DFT results

ordered PdTe₀.₅Se₀.₅S, sheet, +1% biaxial strain in its plane; DFT-PBEsol (remark: doubtful); E_vac − E_VBM 5.31 eV
Sc₂Ta₂Al₃ (P6/mmm), +1% biaxial strain in the (0001) plane; DFT-PBEsol; calculated bandgap 0.00 eV
CuPt₂Al (P3m1), at 10 GPa; DFT-PBEsol; a-axis lattice constant 2.732 angstrom; unit-cell parameter c 8.321 angstrom; crystallographic density Dx 14.85 g cm⁻³; nearest-neighbor distance averaged over all atoms 2.518 angstrom; mean distance d_avg of the 12 nearest atoms from the Cu site 2.636 angstrom
GaGeSbS₄ (I-4m2); DFT (LDA); crystallographic density Dx 4.676 g cm⁻³; nearest-neighbor distance averaged over all atoms 2.526 angstrom; a-axis lattice constant 5.242 angstrom; unit-cell parameter c 10.14 angstrom; S-site bond distance averaged over the first neighbor shell 2.601 angstrom
Ir₃Ge₇ (Im-3m), +1% uniaxial strain along [001]; DFT-PBEsol; electronic density of states near the Fermi level (within about 0.4 eV) 0.208 states/eV per atom; total energy per atom referenced to zero strain 1.100 meV atom⁻¹; uniaxial stress (tension positive) 2.301 GPa
Ta₂O₅ (Pmm2), -0.5% uniaxial strain along [001]; DFT-PBEsol; volume 12.4 Å³ per atom; vs observed: unstrained Ta2O5 (Pmmm): volume 12.73 Å³/atom (diffraction)
InCu₇O₄ (P2/m), at 8 GPa; DFT-PBEsol (remark: doubtful); a-axis lattice constant 3.745 angstrom; b lattice parameter 5.542 angstrom; unit-cell parameter c 7.236 angstrom; crystallographic density Dx 7.061 g cm⁻³; nearest-neighbor distance averaged over all atoms 1.877 angstrom; minimum first-shell distance around O 1.827 angstrom
1T-SnSSe, at 2 GPa; PBE+D3(BJ) (remark: without LO-TO splitting); ω_max(Γ) 310 cm^-1